DFT results

When Cu3Au-type Ni$_{3}$Mn (+2% [111] uniaxial strain) is calculated with LDA (VWN), the density of states within about 0.2 eV of the Fermi level is 1.258 states/eV per atom, the spin polarisation near the Fermi level is 9.55 % and the largest spin moment on one atom is 3.041 μB. When unstrained Ni3Mn (Cu3Au type, ordered, Pm-3m) is measured, the ordered moment is 3.18 μB (for Mn, 298 K, neutron diffraction). When CrMoN2 in P-3m1 is calculated with DFT-PBEsol (remark: without LO-TO splitting), the top optical phonon is 650 cm⁻¹. We ran DFT-PBEsol on tetragonal ZnSiSb$_{2}$ in P4/mmm and found that its volume is 20.7 Å³ per atom. When Na3Li3Sb2 in P3m1 is calculated with PET-MAD-S 1.6 (machine-learned potential), the elastic constant C44 is 7.56 GPa. When orthorhombic ordered MoS$_{1.5}$Se$_{0.5}$ in Pmc2$_{1}$ is calculated with PBE+D3(BJ), the calculated smallest direct gap is 1.291 eV. When Ta2S5 in Pbam is calculated with PET-MAD-S 1.6 (machine-learned potential), the elastic Debye temperature is 185.8 K. We ran DFT-r2SCAN on rhombohedral Fe$_{3}$MnCo$_{2}$O$_{8}$ in R-3m and found that its largest spin moment on one atom is 4.080 μB. When orthorhombic ordered PbTe$_{0.5}$Se$_{0.5}$ in Pmc2$_{1}$ is calculated with rVV10, the volume is 33.5 Å³ per atom. When 2H-silicon carbide (initially wurtzite) is calculated with SevenNet-l3i5+D3(BJ) (machine-learned potential), the energy of formation is -0.31 eV per atom. Experimentally, SiC (phase not stated) has a formation enthalpy of -65.3 kJ/mol (298 K, marked uncertain). We ran PBEsol+D3(BJ) on monoclinic CuSnO$_{2}$ in Pm (remark: doubtful) and found that its density of states within about 0.2 eV of the Fermi level is 0.264 states/eV per atom. We ran DFT-PBE on antifluorite disodium oxide (ε = +2.4% along [111], all other strain components zero) and found that its lowest optical phonon at the zone centre (negative if imaginary) is 225.1 cm⁻¹, its mean electronic relative permittivity is 3.291 and its long-wavelength refractive index (mean over directions) is 1.814. We ran PET-OMAD-S (machine-learned potential) on Sr2HfGeO6 in Fm-3m (at 5 GPa) and found that its volume is 11.9 Å³ per atom. We ran PBE+D3(BJ) on trigonal ordered Hf$_{0.5}$Zr$_{0.5}$Cl$_{3}$ in P312 and found that its volume is 23.8 Å³ per atom. We ran GW (G₀W₀@PBE) on trigonal ordered Mg$_{0.5}$Zn$_{0.5}$O in P3m1 (biaxially strained by -1.5% in the (0001) plane) and found that its calculated band gap is 3.44 eV. When Mg0.5Zn0.5O (alloy, P63mc) is measured, the band gap is 4.5 eV (film). When tetragonal TaSiAs in P4/nmm is calculated with DFT-r2SCAN, the lowest optical phonon at the zone centre (negative if imaginary) is 93.15 cm⁻¹. When tetragonal GaLu$_{5}$Y$_{2}$N$_{8}$ in P4/mmm is calculated with DFT-r2SCAN, the calculated band gap is 0.51 eV.